Formula, Space group, Method, Average volume per atom [Å^3/atom], observed
Tm₈NiTl₃, P6₃mc, GGA-PBE, 26, -
Ti₆BSi₂, P6̄2m, SevenNet-l3i5 (machine-learned potential), 15, volume = 14.86 Å³/atom (diffraction)
Ge₂ZrHfO₆, Amm2, r²SCAN, 14, -
TiSi₅N₈, I4̄, PET-OMat-S+D3(BJ) (machine-learned potential), 10, -